First-principles data

[vdW-DF-cx] CsCl-type AlFe: bulk modulus = 187 GPa [experiment: bulk modulus = 138 GPa (298 K, isothermal)]
[r2SCAN] orthorhombic Sb2S3: bulk modulus = 22 GPa [experiment: bulk modulus = 27.2 GPa (300 K, synchrotron powder XRD)]
[LDA] cubic Hf3N4 in I-43d: bulk modulus = 276 GPa [experiment: bulk modulus = 227 GPa (cubic (c-Hf3N4))]
[r²SCAN, Reuss's bound at 300 K] rutile GeO2 in P42/mnm: bulk modulus = 231 GPa [experiment: bulk modulus = 259 GPa (tetragonal)]
[HSE06+D3] ZrSiS in P4/nmm: bulk modulus = 155 GPa [experiment: bulk modulus = 141 GPa (tetragonal PbFCl-type, high-pressure synchrotron XRD)]
[PBEsol, Reuss's bound at 300 K, on the crystal relaxed again in that] zircon-type VTbO4: bulk modulus = 134 GPa [experiment: bulk modulus = 122 GPa (zircon, powder, 300 K, high-pressure synchrotron XRD)]
[LAK] B2 ZnTm: bulk modulus = 69 GPa [experiment: bulk modulus = 70.7 GPa (300 K)]
[vdW-DF3-opt2] villiaumite (NaF): bulk modulus = 50 GPa [experiment: bulk modulus = 46.5 GPa (ultrasonic)]
[PBE+D3, Reuss's bound, as under hydrostatic pressure] MnCuO2 in C2/m: bulk modulus = 98 GPa [experiment: bulk modulus = 116 GPa (monoclinic distorted delafossite, powder, synchrotron XRD in diamond anvil cell)]
[r²SCAN+rVV10] B2 TlCl: bulk modulus = 32 GPa [experiment: bulk modulus = 23.8 GPa]
[BEEF-vdW, Reuss's bound, as under hydrostatic pressure] matlockite-type PbBrF: bulk modulus = 11 GPa
[RPBE] honeycomb IrLi2O3: bulk modulus = 110 GPa [experiment: bulk modulus = 106 GPa (single crystal, synchrotron single-crystal XRD to 3.8 GPa)]